Fe₁₃Zn₃ [Pm3̄m, no. 221]
functional: DFT (r2SCAN)
volume: 12 Å^3/atom

FeGa₂Se₄ [P4̄2m, no. 111]
functional: DFT (r2SCAN)
volume: 24 Å^3/atom

Bi₂FeO₆ [C2/c, no. 15]
functional: DFT (r2SCAN)
volume: 14 Å^3/atom

Co2FeAl [Fm-3m]
functional: DFT (r2SCAN)
volume: 11 Å^3/atom

ZrMoN₂ [P6₃/mmc, no. 194]
functional: DFT (r2SCAN)
volume: 11 Å^3/atom

LiV(HPO₄)₂ [P2₁2₁2, no. 18]
functional: r2SCAN+U+rVV10
volume: 10 Å^3/atom

Fe₉Ga [P4/mmm, no. 123]
functional: DFT (r2SCAN)
volume: 12 Å^3/atom

beta-Ti₃Au
functional: DFT (PBEsol)
volume: 16 Å^3/atom
experiment: volume 16.54 Å³/atom (diffraction)